DFT results

crystal; space group; system; measured; functional; result
TcIrB4; Pmma; -; -; r2SCAN+rVV10; calculated band-gap energy 0.00 eV
Na2SnOTe; Immm, #71; -; -; optB86b-vdW; net spin moment 0.00 μB/atom
Tl5Se2Br; I4/mcm; -; -; r2SCAN+rVV10; "conduction-band density of states effective mass 0.24 m_0; minimum directional electron effective mass 0.18 m_0; electron effective mass in the heaviest direction 0.28 m_0; splitting between the lowest and next conduction bands at the conduction band minimum 0.58 eV; hole density-of-states effective mass 0.27 m_0; hole effective mass in the lightest direction 0.16 m_0"
Pd6As; P4/mmm, #123; -; -; r2SCAN; E_form -0.23 eV/atom
NaAsTe2; P21, #4; -; -; r2SCAN+rVV10; "theoretical density 4.93 g/cc; crystal binding energy relative to isolated atoms 2.71 eV/atom"
rock salt SnSe; Fm-3m, #225; -; SnSe (Pnma): density 6.18 g/cm³ (theoretical (fully dense) density); HSE06+D3; theoretical density 6.38 g/cc
Y2MgPd2; P4/mbm, #127; wavelength: 633, thickness: 10; -; PBEsol, from the optical spectrum; Drude plasma frequency 3.78 eV
LiAlMo2O8; R-3; -; LiAlMo2O8 (P-1): volume 12.83 Å³/atom (diffraction); r2SCAN+U; cell volume per atom 21.3 Å³/atom